DFT results

With SevenNet-0 (machine-learned potential), we obtain for K substituting for Rb in cubic elpasolite Rb2NaHoF6 (1 in 6) a substitution energy of 0.09 eV.

Calculations on the Co_V defect in tetragonal VRh in P4/mmm (1 out of 16) with SevenNet-l3i5 (machine-learned potential) yield a substitution energy of 0.09 eV.

Calculations on ZrWCoSi2 in I-4m2 with BEEF-vdW (remark: doubtful: it includes the strain energy of another functional's geometry) yield a formation energy of -0.34 eV/atom.

With HSE, we obtain for tetragonal Ba2As(100) in I4/mmm (9.8 Å thick film) a density of states within about 0.2 eV of the Fermi level of 0.563 states/eV per atom.

Calculations on a 2D slab of rhombohedral manganese disulphide (MnS2) in R-3m (2 ML) with DFT-LDA yield a density of states within about 0.2 eV of the Fermi level of 0.487 states/eV per atom, a spin polarisation near the Fermi level of -18.33 % and a largest spin moment on one atom of 2.716 μB.

Calculations on rhombohedral MgHf2C(11-20) in R3m (4.9 Å thick film) with r²SCAN yield a work function of 3.35 eV.

Calculations on Se substituting for O (site 2 of 3) in Sn5O6 in P21/c (1 in 24) with SevenNet-0 (machine-learned potential) (remark: doubtful: it includes the strain energy of another functional's geometry) yield a substitution energy of 2.47 eV.

Calculations on tetragonal Ag2InBS4(100) in I-4 (8.3 Å thick film) with HSE yield a surface energy of 0.62 J/m2.

With HSE, we obtain for the In_Ga^0 defect (site 3 of 3) in rhombohedral ordered In0.2Ga0.6Al0.2N in R3m (40-atom simulation cell, with respect to the elemental phases) (remark: doubtful: it includes the strain energy of another functional's geometry) a formation energy of 1.62 eV.

Calculations on Pt6NbAl8 in P-31m (far pair) with HSE (remark: doubtful: it includes the strain energy of another functional's geometry) yield an interaction energy of the pair (negative for attraction) of -0.033 eV.

Calculations on cubic W4AlSe8(001) in F-43m (5.1 Å thick film) with r²SCAN+D3(BJ)+SOC yield a work function of 4.41 eV.

With DFT-LDA, we obtain for monoclinic tin monocarbide (SnC) in C2/m a calculated band gap of 0.00 eV.

With HSE, we obtain for orthorhombic W2B3(100) in Imm2 (7.6 Å thick film) a work function of 5.12 eV.

Calculations on tetragonal RuPtNi3Al5(110) in P4mm (8.4 Å thick film) with HSE (remark: doubtful: it includes the strain energy of another functional's geometry) yield a surface energy of 1.76 J/m2.

With AM05, we obtain for Si substituting for As (site 2 of 2) in In4P2AsSb in Cm (1 in 4) (remark: doubtful: it includes the strain energy of another functional's geometry) a substitution energy of 1.36 eV.

Calculations on monoclinic ordered InCl0.6I0.4 in C2/m with PET-OMat-S (machine-learned potential) (remark: without LO-TO splitting) yield a highest zone-center phonon frequency of 115 cm-1.

Calculations on tetragonal BaSr4Zn(110) in P4/mmm (8.5 Å thick film) with r²SCAN yield a mean distance to the nearest neighbour of 3.759 Å, a distance between the film's outermost nuclei of 6.493 Å and a shortest distance between two atoms of 3.239 Å.

Calculations on orthorhombic Rb2NiSb2 in Cmcm with HSE (remark: doubtful: it includes the strain energy of another functional's geometry) yield a formation energy of -0.44 eV/atom.

With MS1, we obtain for the Au_Rh defect (next to 5 Rh and 7 Ru) in monoclinic Ru5Rh7 in P2/m (1 out of 14) (remark: doubtful: it includes the strain energy of another functional's geometry) a substitution energy of 0.77 eV.

Calculations on tetragonal Sc3Ir2Zn in P4/mmm with r²SCAN+D3(BJ)-ATM yield a volume of 17.0 Å³/atom.

Calculations on hexagonal Hf4GaSnN2 in P-6m2 with r²SCAN yield a lattice constant a of 3.225 Å and a lattice constant c of 14.18 Å.

Calculations on tetragonal RuPtNi2Al4(110) in P4mm (6.4 Å thick film) with r²SCAN yield a mean distance to the nearest neighbour of 2.488 Å, a distance between the film's outermost nuclei of 4.497 Å and a shortest distance between two atoms of 2.359 Å.

Calculations on CsCl2 in C2/m with HSE03 yield a calculated smallest direct gap of 3.264 eV.

With r²SCAN, we obtain for the V_In^0 defect (site 3 of 6) in monoclinic In6AlAs2Sb5 in Cm (42-atom simulation cell) a calculated gap between filled and empty levels of 0.000 eV.

Calculations on hexagonal Ba2CuZn(10-10) in P6_3/mmc (11.5 Å thick film) with WC yield a surface energy of 0.93 J/m2.

Calculations on the Sb_W defect in trigonal ordered W0.5Mo0.5SeTe in P-3m1 (1 out of 6) with mBEEF (remark: doubtful: it includes the strain energy of another functional's geometry) yield a substitution energy of 3.24 eV.

With r²SCAN, we obtain for L12 Fe3Ga a lattice constant a of 3.641 Å, a density of 8.161 g/cm³, a mean distance to the nearest neighbour of 2.575 Å and a shortest distance between two atoms of 2.575 Å. In experiments on it, a = 3.701 Å (diffraction).

Calculations on the Ag_In defect in rhombohedral indium gallium zinc oxide (InGaZnO4) in R3m (1 out of 4) with r²SCAN yield a net spin moment of the cell of 2 μB and a largest spin moment on one atom of 0.749 μB.

Calculations on a (001) film of HfAg (about 13 Å thick, with Ta for the outermost Hf) with DFT-LDA yield a density of states within about 0.2 eV of the Fermi level of 0.918 states/eV per atom.

Calculations on the Ag_Pt defect in tetragonal YPt2Cu in P4/mmm (1 out of 16) with DFT-LDA yield a density of states within about 0.4 eV of the Fermi level of 0.239 states/eV per atom.

Calculations on the Al_Cu defect in cubic PtCu3 in Pm-3m (1 out of 24) with r²SCAN+SOC yield a substitution energy of -1.91 eV.

Calculations on the Cr_Cu defect (2-fold site) in paramelaconite (Cu4O3) (1 out of 16) with GGA-PBEsol (remark: doubtful: it relaxed to a cell whose proportions differ from the given one's by over 8%) yield a density of states within about 0.4 eV of the Fermi level of 0.420 states/eV per atom, a spin polarisation near the Fermi level of 14.35 %, a net spin moment of the cell of 4.08 μB and a largest spin moment on one atom of 2.808 μB.